Simulation summary

crystal, space group, system, measured, functional, result
Sn₂Ge₃Te₅, R3m, "temperature: 600, bands: hse06, carriers: electrons, doping: 19", -, r2SCAN's bands fitted to HSE06's (with spin-orbit coupling), E_CBM − E_VBM of the bands used (HSE06+SOC) 0.44 eV
RbSbO₂, C2/c, -, -, r2SCAN+rVV10, compression modulus 31 GPa
GeVO3, R-3, -, -, r2SCAN+U, heat of formation -2.04 eV/atom
Zn₄CdMg₃Si₆As₁₂S₂, R3, -, -, r2SCANh, calculated minimum direct energy gap 2.21 eV; mass density 4.20 g/cm³
WIn₆O₁₂, R3̄, -, -, HSE06, net magnetization 0.00 Bohr magnetons per atom
2H-tungsten(IV) sulfide, P6₃/mmc, -, "thermal conductivity 124 W/(m K) (in the basal plane, 295 K), thermal conductivity 1.7 W/(m K) (along c, 295 K)", r2SCAN+rVV10, "lattice thermal conductivity along the a axis at room temperature from the Boltzmann transport equation with r2SCAN 201.54 W m-1 K-1; phonon thermal conductivity along b at room temperature from r²SCAN Boltzmann transport calculations 201.54 W m-1 K-1; lattice contribution to the c-axis thermal conductivity at room temperature from Boltzmann transport theory at the r2SCAN level 3.85 W m-1 K-1; mean free path above which phonons carry half of the heat at room temperature (Boltzmann transport, r²SCAN) 370.6 nm; Tr(κ_L)/3 of the isotopically pure material at room temperature (BTE, r2SCAN functional) 185.25 W m-1 K-1; Γ_4ph/Γ_total of heat-carrying phonons at room temperature (r2SCAN, BTE) 4.5 %"
Ge₂SeS, Pmc2₁, -, -, r2SCAN, compression modulus 23 GPa
Nb₂SrO₄, Pbcm, -, -, r2SCANh, average volume per atom 13.4 Å^3/atom